1. Yb2O2Se (space group P-3m1, no. 164): GAM volume 16.9 Å³/atom [observed: volume 16.41 Å³/atom (diffraction)]
2. Rh2Sb (space group Fm-3m, no. 225): DFT (PBEsol) formation energy -0.29 eV/atom
3. BiGaO3 (space group Cm): DFT (PBEsol) (remark: without LO-TO splitting) highest zone-center phonon 631 cm-1
4. AgInSiTe4 (space group I-4): r²SCAN+D3(BJ) formation energy -0.24 eV/atom
5. CaTi2O4 (space group Cmcm, no. 63): DFT (PBEsol) volume 10.5 Å³/atom [observed: volume 10.87 Å³/atom (diffraction)]
6. TiPd7 (space group Fm-3m), +1.5% biaxial strain in the (001) plane: r²SCAN+SOC density of states within about 0.2 eV of the Fermi level 0.976 states/eV per atom, energy relative to the unstrained cell 3.046 meV/atom, mean in-plane stress, positive in tension 2.288 GPa
7. ordered Ba0.5Sr0.5HfO3 (space group R3, no. 146): DFT (PBEsol) volume 15.1 Å³/atom
8. PtPdNi2Si2 (space group P4mm, no. 99), +1.6% [001] uniaxial strain: LAK volume 13.1 Å³/atom
9. PdB3 (space group P-6m2, no. 187): HSE06 hybrid DFT calculated band gap 0.00 eV
10. CuNbO3 (space group C2/m, no. 12), +2% equibiaxial strain in (001), other strain components zero: HSE06 hybrid DFT lowest optical phonon at the zone centre (negative if imaginary) 38.75 cm⁻¹
11. ordered Mg0.75Zn0.25Te (space group Cm, no. 8): PBEsol+D3 formation energy -0.67 eV/atom
12. 2H-SiC (space group P63mc), -0.5% uniaxial strain along [11-20]: r2SCAN meta-GGA (remark: without LO-TO splitting) highest zone-center phonon 850 cm-1 [observed: unstrained SiC (3-layer polytype, F-43m): highest zone-centre phonon 795 cm⁻¹ (Raman)]
13. D019 Mn3Sn: r2SCAN meta-GGA formation energy -0.04 eV/atom
14. HfNbC2 (space group R-3m, no. 166), +3% equibiaxial strain in (11-20), other strain components zero: DFT (PBEsol) (remark: doubtful: the average over energy may be far from the value at the Fermi level itself, and can even change the other way) density of states within about 0.2 eV of the Fermi level 0.339 states/eV per atom
15. ordered In0.5Ga0.5Sb (space group Pmm2, no. 25): DFT-LDA density of states within about 0.2 eV of the Fermi level 0.377 states/eV per atom
16. TeO3 (space group R-3c, no. 167): TASK calculated band gap 2.38 eV [observed: optical gap 3.1 eV (at an unstated temperature, by diffuse reflectance)]
17. Ba2SnSbO6 (space group Fm-3m, no. 225): N12-SX density of states within about 0.2 eV of the Fermi level 0.077 states/eV per atom
18. LaScAg2F8 (space group I4/mmm): DFT (PBEsol) (remark: doubtful: the cell and its end members may not have kept one structure) energy of mixing from LaAgF4 and ScAgF4 in the P4/mmm structure 12.19 meV/atom
19. B4N2PAs (space group R3m, no. 160), -0.5% [0001] uniaxial strain: GFN1-xTB (tight binding) calculated band gap 0.40 eV
20. Ga2Al2N3Sb (space group Cmm2, no. 35): r2SCAN meta-GGA lowest optical phonon at the zone centre (negative if imaginary) 101.1 cm⁻¹
21. cubic ZrN, +1.5% [111] uniaxial strain: DFT (PBEsol) resistivity from phonons at 300 K (in the basal plane) 11.68 μΩ cm, resistivity from phonons at 300 K (along c) 11.83 μΩ cm, electron-phonon coupling constant λ 0.697, electrons' mean free path at 300 K 5.934 nm [observed: unstrained ZrN (Fm-3m): electron–phonon coupling constant 0.67; unstrained ZrN (NaCl type, Fm-3m): resistivity 13.6 μΩ cm (298 K); unstrained ZrN (fcc, Fm-3m): resistivity 21 μΩ cm]
22. NaBaSeF (space group P4/nmm, no. 129), cell parameters taken from NaBaTeF: r2SCAN meta-GGA (remark: without LO-TO splitting) highest zone-center phonon 254 cm-1
23. NbCo3Si4 (space group R3, no. 146): DFT (PBEsol) volume 12.1 Å³/atom
24. IrPdCuGa (space group F-43m, no. 216), at a pressure of 5 GPa: DFT (PBEsol) (remark: without LO-TO splitting) highest zone-center phonon 227 cm-1